First-principles data

We ran DFT-r2SCAN on Al6MoTi in Cmmm and found that its density is 4.19 g/cm³, its cohesive energy is 4.39 eV/atom and its states at Fermi level is 0.216 per eV per atom.
When Sn8PaCr8As7O48 in Cmm2 is calculated with r2SCAN+U (remark: the magnetic order is undecided), the largest atomic moment is 2.45 μB, the magnetisation is 0.00 T and the lead of parallel spins over the best other order is -1 meV per magnetic atom.
When ZnCaBa4Se2O12(0001) in R-3m is calculated with DFT-r2SCAN (remark: may be polar), the surface energy is 1.38 J/m2.
We ran DFT-r2SCAN on InZn2AgS4 in I-4 and found that its volume is 21.9 Å³/atom.
When CaSr2F6 in P-3m1 is calculated with DFT-HSE06, the calculated least direct gap is 9.13 eV.
When Sn2TeSe in P21/c is calculated with r2SCAN+rVV10, the formation energy is -0.37 eV/atom.
When PbCuPt6 in Fm-3m is calculated with r2SCAN+rVV10, the volume is 15.6 Å³/atom.
When TlSeIO6 in P1 is calculated with a learned potential, on a structure that the potential relaxed and DFT didn't, the volume by a learned potential, on a structure that it relaxed and DFT didn't is 14.78 Å³ per atom, the formation energy by a learned potential, on a structure that it relaxed and DFT didn't is -0.605 eV per atom and the energy above rivals by a learned potential, on a structure that it relaxed and DFT didn't is 56 meV per atom.
When Ti3Pb2O8 in Pbam is calculated with DFT-r2SCAN, the formation energy is -2.67 eV/atom.
When HgBaKSeSF in Pmmn is calculated with r2SCAN+rVV10, the magnetic moment is 0.00 μB/atom.
We ran r2SCAN+U on orthorhombic lanthanum vanadium trioxide and found that its formation energy is -3.27 eV/atom.
When ReInN2 in Imma is calculated with DFT-HSE06, the calculated band gap is 0.00 eV.
When Al2VO8P in C2 is calculated with DFT-r2SCAN, the volume is 16.1 Å³/atom.
We ran DFT-r2SCAN on TlDy15O25(11-1) in P1 and found that its surface energy is 1.00 J/m2.
When the (11-1) surface of Na2Mo2O7 in C2/m is calculated with DFT-r2SCAN, the surface energy is 0.36 J/m2.
We ran DFT-HSE06 on WMoSe4 in Pm and found that its calculated band gap is 1.47 eV. In experiments on Mo0.5W0.5Se2 (monolayer, P63/mmc), the optical gap is 1.57 eV (monolayer, 300 K, photoluminescence).
We ran band alignment (HSE06, as a correction to r2SCAN+rVV10) on DyNaO2(10-14) in R-3m (against: CdTe) (remark: about 2.2 eV less on a face of like energy; 4f levels left out) and found that its barrier for holes from CdTe by HSE06 at the most stable face is -0.10 eV and its limiting barrier from CdTe by HSE06 is -0.10 eV.
When Al2Mg2GeTe3 in P21 (face: (1 0 0)) is calculated with a search for surface states (r2SCAN), the calculated part of the gap that surface states fill is 0.04 eV, the calculated reach of filled surface states into the gap is 0.00 eV and the calculated reach of empty surface states into the gap is 0.04 eV.
When La2Sn2O7 in Fd-3m is calculated with DFT-HSE06, the calculated least direct gap is 4.39 eV. As measured, it has a band gap of 4.3 eV (pyrochlore).
We ran DFT-r2SCAN on Li8Hf3TiN8 in P-1 and found that its magnetic moment is 0.00 μB/atom.
We ran DFT-r2SCAN on Pt2Mo in Immm and found that its shear modulus is 146 GPa and its Young's modulus is 375 GPa.
We ran r2SCAN+rVV10 on trivanadium pentoxide in Cmcm and found that its largest atomic moment is 1.32 μB, its magnetisation is 0.67 T, its size of the spin polarisation at Fermi level is 100 % and its lead of parallel spins over the best other order is 14 meV per magnetic atom. In the lab, V3O5 (P2/c) shows an ordered moment of 0.67 μB (for V, 1.5 K, neutron powder diffraction).
We ran DFT-r2SCAN on Be2Te3O8 in C2/c (remark: without LO-TO splitting) and found that its highest zone-center phonon is 898 cm-1.
When W4TaGeB2 in I4/mcm is calculated with DFT-r2SCAN, the density is 16.01 g/cm³, the energy above competing phases is 96 meV/atom, the cohesive energy is 7.24 eV/atom and the states at Fermi level is 0.47 per eV per atom.
When Ti7C4Bi3 in Immm is calculated with DFT-PBEsol, the calculated band gap is 0.00 eV.
We ran r2SCAN+U on Mo2ScO6 in P21 and found that its volume is 11.6 Å³/atom.
When Au3CuPa2 in Fmmm is calculated with DFT-r2SCAN, the volume is 20.1 Å³/atom.
We ran DFT-r2SCAN on CoMg4LiF12 in P21 and found that its largest atomic moment is 3.03 μB, its magnetisation is 0.00 T and its lead of parallel spins over the best other order is -36 meV per magnetic atom.
We ran DFT-HSE06 on Ti2GeO6 in Fddd and found that its calculated least direct gap is 4.15 eV, its density is 4.41 g/cm³ and its energy above competing phases is 39 meV/atom.
We ran r2SCAN+rVV10 on Cs2AuH2 in I4/mmm and found that its density is 4.60 g/cm³, its energy above competing phases is 52 meV/atom, its cohesive energy is 2.27 eV/atom and its states at Fermi level is 0.43 per eV per atom.
We ran DFT-HSE06 on strontium sulphate in Cmcm and found that its formation energy is -2.32 eV/atom. Experimentally, SrSO4 (celestite, Pnma) has a formation enthalpy of -345.3 kcal/mol (298 K).
When AlGa2Ge3As3O18 in P42nm is calculated with r2SCAN+rVV10, the electron effective mass is 0.30 m_e.